Computed values

We ran DFT-PBEsol on Pd8GeSi7 (Cm) (on the lattice of Ni8GeSi7) and found that its mean distance to the nearest neighbour is 2.315 Å and its mean distance from the Pd site to its 10 nearest neighbours is 2.478 Å.
When HfZr2SiO8 (No. 119) is calculated with DFT-PBE, the volume is 12 Å³ per atom.
We ran DFT-PBE on LiNaSe (No. 216) and found that its electron effective mass is 0.26 electron masses.
We ran EAM (force field) on Al2Mo (No. 225) and found that its volume is 21 Å³ per atom.
We ran DFT-HSE06 on a sheet of PbCl2 (-0.5% uniaxial strain along a shortest lattice vector) and found that its ionization energy is 7.9 eV.
We ran DFT (LDA) on BAl2N3 (No. 156) and found that its formation energy is -1.4 eV per atom.
When BeFe2V (No. 225) is calculated with DFT-PBEsol, the volume is 10 Å³ per atom.
When Pt3NbS6Se2 (No. 10) (under biaxial strain of -1% in the (100) plane) is calculated with PBE+D3(BJ), the volume is 19 Å³ per atom.
We ran DFT-PBEsol on AgNa4F3Br2 (No. 71) (uniaxial strain ∥ [010]: +1%) and found that its volume is 18 Å³ per atom.
When Cr2WB3 (No. 12) is calculated with DFT-PBE (remark: doubtful: it includes the strain energy of another functional's geometry), the energy relative to the Amm2 order is 9.368 meV/atom.
We ran DFT-PBEsol on wurtzite CdSe (P63mc) and found that its lowest optical phonon at the zone centre (negative if imaginary) is 30.82 cm⁻¹.
In experiments on unstrained SiC (P3m1), the volume is 10.34 Å³/atom (diffraction). When 10H-SiC (No. 156) (uniaxial strain ∥ [0001]: -1%) is calculated with GFN1-xTB (tight binding), the volume is 11 Å³ per atom.
When Al2GaIn2P5 (No. 8) (under biaxial strain of +0.75% in the (100) plane) is calculated with optB88-vdW, the theoretical band gap is 1.6 eV.
We ran PBE+D3(BJ) on ReTiS2Se2 (No. 6) (under biaxial strain of -2% in the (001) plane) and found that its density of states within about 0.4 eV of the Fermi level is 0.434 states/eV per atom, its energy relative to the unstrained cell is 8.860 meV/atom and its mean in-plane stress, positive in tension is -3.692 GPa.
When Ru2Hf3N5 (No. 71) is calculated with DFT-PBE, the density of states within about 0.2 eV of the Fermi level is 0.242 states/eV per atom.
We ran MACE-MPA-0 (machine-learned potential) on B1 NaI (uniaxial strain ∥ [111]: -1.5%) and found that its lowest optical phonon at the zone centre (negative if imaginary) is 99.04 cm⁻¹.